Calculated properties

Task: estimate the PBE result for MoH2 (#225).
Answer: volume per atom 7.2 Å3/atom

Task: estimate the PBEsol result for AlMoC2 (#187).
Answer: ρ(300 K) 9.8 uOhm cm

Task: estimate the PET-OMAD-S (machine-learned potential) result for ZnHgS2 (#115).
Answer: K0 67 GPa

Task: estimate the PET-MAD-S 1.6 (machine-learned potential) result for TiZrN2 (#187).
Answer: volume per atom 10.8 Å3/atom

Experimentally, AgCl (Fm-3m) has a longitudinal speed of sound of 3.132 km/s (rock salt, 293 K, Hill average of single-crystal constants, ultrasonic pulse), a transverse speed of sound of 1.206 km/s (rock salt, 300 K, Hill average of single-crystal constants, ultrasonic pulse) and a Debye temperature of 183 K (298 K, calorimetric, fitted to room-temperature data).
Task: estimate the PBEsol result for rock-salt AgCl (Fm-3m).
Answer: longitudinal acoustic velocity (polycrystalline average) 3.385 km s⁻¹, transverse elastic wave velocity in the polycrystal 1.149 km s⁻¹ and θD from the mean sound velocity 142.9 K

Q: What does PBE0@PBE give for Li2BrCl (P4/mmm)?
A: The computed energy gap is 7.69 eV.

As measured, KTaO3 (Pm-3m) at ambient pressure has a volume of 12.69 Å³/atom (298 K, diffraction).
Task: estimate the LAK result for cubic perovskite KTaO3 (under 15 GPa).
Answer: volume per atom 12.1 Å3/atom

Task: estimate the SevenNet-l3i5 (machine-learned potential) result for CaF2-type PtAl2 ((110) in-plane biaxial strain of +2.4%, no out-of-plane cell relaxation).
Answer: ΔE vs. the undeformed cell 15.79 meV atom⁻¹ and mean in-plane stress σ∥ (positive = tensile) 5.697 GPa

Q: What does PBE give for TaTiC2 (#187)?
A: The DOS near EF (about ±0.2 eV) is 0.296 states/eV per atom and the mean Fermi velocity ⟨vF⟩ is 5.925 10⁵ m/s.

Task: estimate the LDA result for LiCu2Zn (#225).
Answer: volume per atom 11.5 Å3/atom

Experimentally, Cs2TiCl6 (Fm-3m) has an optical gap of 2.54 eV (film, optical absorption onset).
Q: What does PBEsol give for vacancy-ordered double perovskite Cs2TiCl6?
A: The computed energy gap is 2.23 eV.

Task: estimate the optB88-vdW result for Hf2CuAl (#225) (remark: doubtful).
Answer: DOS near EF (about ±0.2 eV) 0.386 states/eV per atom